DFT results

When niobium digermanide (#139) is calculated with PET-MAD-S 1.6 (machine-learned potential), the G$_{Hill}$ is 132.7 GPa, the E$_{VRH}$ is 299.3 GPa, the single-crystal elastic constant C11 is 245.0 GPa, the single-crystal elastic constant C12 is 82.39 GPa, the single-crystal elastic constant C13 is 49.78 GPa and the single-crystal elastic constant C33 is 358.2 GPa.

We ran PET-OMat-S (machine-learned potential) on InGaAl4N6 (P3m1) and found that its cell volume per atom is 12 Å³/atom.

We ran PET-OMAD-S (machine-learned potential) on PbSi$_{5}$Ge$_{6}$ (#25) and found that its cell volume per atom is 23 Å³/atom.

When CrTaNb$_{2}$N$_{4}$ (chromium tantalum niobium nitride) (#166) is calculated with DFT-LDA, the average DOS within approximately ±0.2 eV of the Fermi level is 0.481 states/eV per atom, the spin polarization near the Fermi level is 6.76 % and the largest single-site spin moment (m$_{max}$) is 2.039 Bohr magnetons.

We ran GFN1-xTB (tight binding) on Ti5NbC3N3 (P3m1) (-3% uniaxial strain along [1-100]) and found that its cell volume per atom is 9 Å³/atom.

When Mg2Si (Fm-3m) is calculated with GW (G0W0@PBE), the computed bandgap energy is 0.6 eV. In the lab, it shows a band gap of 0.8 eV (approximate value).

We ran GGA-PBE on Zn3AsBi (Cmme) and found that its cell volume per atom is 24 Å³/atom.

When intermetallic Sc$_{2}$Ta$_{2}$Al$_{3}$ (#191) (biaxially strained by -0.5% in the (0001) plane) is calculated with GGA-PBEsol, the cell volume per atom is 18 Å³/atom.

When Chevrel-phase NaMo$_{6}$Se$_{8}$ (under 4 GPa pressure) is calculated with PET-OMat-S (machine-learned potential), the cell volume per atom is 20 Å³/atom. As measured, NaMo6Se8 (R-3) at ambient pressure has a volume of 20.66 Å³/atom (300 K, diffraction).

When GaSbSe$_{2}$Te (#160) is calculated with PBE+D3(BJ), the cell volume per atom is 25 Å³/atom.

When SnSi$_{2}$O$_{6}$ (#21) (+1% strain applied along the [010] axis) is calculated with GGA-PBEsol, the E$_{strain}$ is 0.215 meV per atom and the uniaxial tensile stress (negative in compression) is 0.481 GPa.

We ran GW (G0W0@LDA) on Sr2KAsBr2 (P-6m2) (fixed KSr2AsI2 cell) and found that its computed minimum direct band gap is 0.816 eV.

When La4Ni3O8 (I4/mmm) (+2% biaxial strain in the (001) plane, other dimensions held) is calculated with GGA-PBE, the mean distance to the closest neighbouring atom is 2.191 Å, the minimum first-shell distance around La is 2.387 Å and the longest center-to-vertex distance in the La coordination polyhedron is 2.671 Å.

When TaZrCN (#160) (at the lattice parameters of TaNbCN) is calculated with GGA-PBEsol, the mean distance to the closest neighbouring atom is 2.186 Å and the average distance from the Zr site to its 6 nearest neighbors is 2.249 Å.

When cubic calcium titanium trioxide (#221) is calculated with PBE+U, the cell volume per atom is 12 Å³/atom. In experiments on CaTiO3 (Pnma), the volume is 11.17 Å³/atom (298 K, diffraction).

We ran GGA-PBEsol on Zr$_{7}$C$_{3}$N$_{4}$ (#12) (biaxially strained by +1.6% in the (001) plane) and found that its average DOS within approximately ±0.4 eV of the Fermi level is 0.273 states/eV per atom.

We ran DFT-LDA on ordered ZnS$_{0.5}$Se$_{0.5}$ (#156) ((0001)-plane biaxial strain: +4.5%, cell clamped out of plane) and found that its E$_{strain}$ is 42.83 meV per atom and its average in-plane stress (tensile positive) is 6.787 GPa.

When ZnGa2GeO6 (I4/m) is calculated with r2SCAN+rVV10, the electron effective mass m* is 0.40 m_0.

We ran HSE06 hybrid DFT on BiGaO$_{3}$ (bismuth gallium oxide) (#140) and found that its computed minimum direct band gap is 2.624 eV.

When ordered Sc$_{1.5}$Al$_{1.5}$YN$_{4}$ (#8) (biaxially strained by -2.4% in the (010) plane) is calculated with PET-OMat-S+D3(BJ) (machine-learned potential), the cell volume per atom is 11 Å³/atom.

We ran GGA-PBE on ordered CuAl$_{0.5}$Ga$_{0.5}$S$_{2}$ (#82) and found that its lowest q = 0 optical phonon frequency ν$_{opt}$ (minus sign if imaginary) is 79.17 cm-1.

We ran DFT-LDA on ilmenite-type MnSnO3 (R-3) (+3% biaxial strain in the (0001) plane) and found that its largest single-site spin moment (m$_{max}$) is 4.722 Bohr magnetons.

When Pb$_{2}$SnS$_{2}$Te (#71) (biaxially strained by -4.5% in the (001) plane) is calculated with GGA-PBE, the E$_{strain}$ is 36.02 meV per atom and the average in-plane stress (tensile positive) is -4.535 GPa.

We ran GGA-PBE on Ba$_{2}$ZrNbO$_{6}$ (barium zirconium niobium oxide) (#225) and found that its polycrystalline transverse sound velocity is 3.690 km/s and its elastic Debye temperature θ$_{D}$ is 501.0 K.

When Na$_{2}$MnCl$_{4}$ (sodium manganese chloride) (#55) (-1.5% strain applied along the [001] axis) is calculated with SevenNet-l3i5 (machine-learned potential), the E$_{strain}$ is 0.599 meV per atom and the uniaxial tensile stress (negative in compression) is -0.559 GPa.

When WTiSi$_{2}$ (tungsten titanium silicide) (#25) ((001)-plane biaxial strain: +2%, cell clamped out of plane) is calculated with r2SCAN meta-GGA, the average DOS within approximately ±0.2 eV of the Fermi level is 0.372 states/eV per atom, the ⟨v$_{F}$⟩ is 6.484 10⁵ m/s, the E$_{strain}$ is 15.26 meV per atom and the average in-plane stress (tensile positive) is 8.199 GPa.

When GeSi$_{2}$N$_{4}$ (#9) (-0.8% strain applied along the [010] axis) is calculated with PET-MAD-S 1.6+D3(BJ) (machine-learned potential), the cell volume per atom is 10 Å³/atom.

When GaAl$_{2}$As$_{3}$ (gallium aluminum arsenide) (#44) (-3.6% strain applied along the [100] axis) is calculated with DFT-LDA, the cell volume per atom is 22 Å³/atom.

We ran DFT-LDA on 2H-tungsten(IV) selenide and found that its lowest q = 0 optical phonon frequency ν$_{opt}$ (minus sign if imaginary) is 25.58 cm-1.

When intermetallic MnFe$_{5}$Ni$_{6}$ (#123) is calculated with GGA-PBEsol, the cell volume per atom is 11 Å³/atom.

When ordered GaTe$_{0.375}$Se$_{0.375}$S$_{0.25}$ (#8) (+3% strain applied along the [010] axis) is calculated with PBE+D3(BJ), the cell volume per atom is 26 Å³/atom.

We ran revPBE+D3(BJ) on orthorhombic silicon(IV) sulfide (under 4 GPa pressure) and found that its electron effective mass m* is 0.62 m_0.